crystal, symmetry, system, observed, functional, remark, result
HfNbSi2O7, "C2, no. 5", -, -, rSCAN, -, DOS near EF (about ±0.4 eV) 0.271 states/eV per atom
ZrTi2ZnIn2, "I4/mmm, no. 139", -, -, DFT-PBEsol, -, DOS near EF (about ±0.4 eV) 0.871 states/eV per atom
Ta3AlC2 MAX phase, -, "uniaxial strain ∥ [0001]: +1.5%, transverse dimensions constant", -, DFT-r2SCAN, -, "DOS near EF (about ±0.4 eV) 0.168 states/eV per atom; elastic strain energy 3.587 meV/atom; uniaxial stress (+ tensile, − compressive) 5.799 GPa"
TaNb2Ru3Ni3Cu3, "P-1, no. 2", -, -, DFT-PBEsol, -, DOS near EF (about ±0.4 eV) 0.392 states/eV per atom; VRH shear modulus G 107.1 GPa; VRH-averaged elastic modulus E 279.6 GPa; highest Γ-point phonon frequency of the simulation cell 263.0 cm-1; ΔE_mix vs. Pmmm NbRuNiCu and Pmmm TaRuNiCu 0.121 meV/atom; Poisson's ratio νH in the Hill approximation 0.305
CaAuAgSi2, "F222, no. 22", -, -, DFT-PBEsol, -, DOS near EF (about ±0.4 eV) 0.285 states/eV per atom; highest Γ-point phonon frequency of the simulation cell 456.4 cm-1
Hf6Mo3TlIn2, "Cmmm, no. 65", -, -, LDA (VWN), -, DOS near EF (about ±0.4 eV) 0.593 states/eV per atom
Ti3CrN4, "Pm-3m, no. 221", -, -, BEEF-vdW, -, DOS near EF (about ±0.4 eV) 0.431 states/eV per atom; spin polarization near the Fermi level -2.23 %; VRH shear modulus G 169.7 GPa; VRH-averaged elastic modulus E 418.0 GPa; highest Γ-point phonon frequency of the simulation cell 551.5 cm-1; maximum spin magnetic moment on a single atom 2.360 Bohr magnetons
NbTeS4, "C2/m, no. 12", -, -, r2SCAN+rVV10, -, DOS near EF (about ±0.4 eV) 0.489 states/eV per atom
Ti10PbSi, "C2/m, no. 12", -, -, DFT-r2SCAN, -, DOS near EF (about ±0.4 eV) 1.137 states/eV per atom; highest Γ-point phonon frequency of the simulation cell 291.1 cm-1; ΔE_mix vs. Cmmm Ti5Si and Cmmm Ti5Pb 25.42 meV/atom
CaFeO2, "C2/m, no. 12", -, -, MS-B86bl, -, DOS near EF (about ±0.4 eV) 0.346 states/eV per atom; spin polarization near the Fermi level -63.99 %; maximum spin magnetic moment on a single atom 3.132 Bohr magnetons
VRu3O8, Immm, -, -, DFT-PBEsol, -, DOS near EF (about ±0.4 eV) 0.573 states/eV per atom; VRH shear modulus G 97.45 GPa; VRH-averaged elastic modulus E 260.8 GPa; Poisson's ratio νH in the Hill approximation 0.338; polycrystalline P-wave velocity 7.783 km/s; transverse acoustic velocity vT in polycrystalline form 3.852 km/s
La3Y3InGa2Ge3, "C2, no. 5", +3% biaxial (001) strain at constant perpendicular cell length, -, DFT-PBEsol, -, DOS near EF (about ±0.4 eV) 0.777 states/eV per atom; elastic strain energy 22.52 meV/atom; mean in-plane stress (negative in compression) 4.373 GPa
Nb3V3C5N, "P4/mmm, no. 123", -, -, DFT-r2SCAN, -, DOS near EF (about ±0.4 eV) 0.558 states/eV per atom
Zr6Ti4CuAg, I4/mmm, -, -, DFT-r2SCAN, -, DOS near EF (about ±0.4 eV) 1.081 states/eV per atom; highest Γ-point phonon frequency of the simulation cell 226.7 cm-1; ΔE_mix vs. P4/mmm Zr3Ti2Ag and P4/mmm Zr3Ti2Cu 13.55 meV/atom
AlGa11, "Cm, no. 8", -, -, r2SCAN+SOC, -, DOS near EF (about ±0.4 eV) 0.226 states/eV per atom
ordered Ba0.5Ca0.5Mo2O4, "Amm2, no. 38", -, -, AM05, -, DOS near EF (about ±0.4 eV) 0.320 states/eV per atom
ordered PtSe1.5S0.5, "P2/m, no. 10", -, -, rVV10, -, DOS near EF (about ±0.4 eV) 0.205 states/eV per atom; highest Γ-point phonon frequency of the simulation cell 296.2 cm-1; ΔE_mix vs. R-3m PtS2 and R-3m PtSe2 4.584 meV/atom
InYAl4, "P-3m1, no. 164", -, -, WC, -, DOS near EF (about ±0.4 eV) 0.504 states/eV per atom
η-Mn3N2, "I4/mmm, no. 139", -, "ordered moment = 3.4 μB (for Mn, 11 K, neutron powder diffraction)", r2SCAN+rVV10, -, DOS near EF (about ±0.4 eV) 0.317 states/eV per atom; maximum spin magnetic moment on a single atom 3.504 Bohr magnetons
SnGeTe3, "P-31m, no. 162", -, -, r2SCAN+rVV10, -, DOS near EF (about ±0.4 eV) 0.318 states/eV per atom
HfMoZrCN2, Cmcm, at 8 GPa, -, rSCAN, -, DOS near EF (about ±0.4 eV) 0.514 states/eV per atom
Ti2AlC, "R3m, no. 160", -, -, DFT-r2SCAN, -, DOS near EF (about ±0.4 eV) 0.392 states/eV per atom; highest Γ-point phonon frequency of the simulation cell 682.5 cm-1
Ba2CuO3, Immm, -, -, r2SCAN-L, -, DOS near EF (about ±0.4 eV) 0.132 states/eV per atom
YSi, P21/m, -, -, DFT-HSE06, -, DOS near EF (about ±0.4 eV) 0.413 states/eV per atom
cubic SrRuO3, "Pm-3m, no. 221", -, "SrRuO3 (Pnma): ordered moment = 1.4 μB (for Ru, neutron powder diffraction)", WC, -, DOS near EF (about ±0.4 eV) 0.478 states/eV per atom; spin polarization near the Fermi level -0.31 %; maximum spin magnetic moment on a single atom 1.021 Bohr magnetons
Hf4AgCu, "P4/mmm, no. 123", -, -, DFT-r2SCAN, -, DOS near EF (about ±0.4 eV) 0.498 states/eV per atom
AlB2-type CaSi2, -, -, -, r2SCAN-L, -, DOS near EF (about ±0.4 eV) 0.498 states/eV per atom
Ti3Co6Ni2Pt, C2/m, -, -, DFT-r2SCAN, doubtful, DOS near EF (about ±0.4 eV) 0.520 states/eV per atom; spin polarization near the Fermi level -82.35 %; highest Γ-point phonon frequency of the simulation cell 304.0 cm-1; maximum spin magnetic moment on a single atom 1.385 Bohr magnetons; ΔE_mix vs. P4/mmm TiCo2Pt and P4/mmm TiCo2Ni 11.46 meV/atom
CaAgAuIn, "F-43m, no. 216", -, -, DFT-HSE06, -, DOS near EF (about ±0.4 eV) 0.340 states/eV per atom; ΔE_mix vs. Fm-3m CaAg2In and Fm-3m CaAu2In -10.88 meV/atom
Ag3AsO4, "P-43n, no. 218", +2% isotropic strain within the (001) plane, -, SCAN, -, DOS near EF (about ±0.4 eV) 0.262 states/eV per atom
La6FeRuBi2, "R3m, no. 160", -, -, MS-B86bl, doubtful, DOS near EF (about ±0.4 eV) 0.790 states/eV per atom
Sn2Si, "C2/m, no. 12", -, -, r2SCAN+SOC, -, DOS near EF (about ±0.4 eV) 0.095 states/eV per atom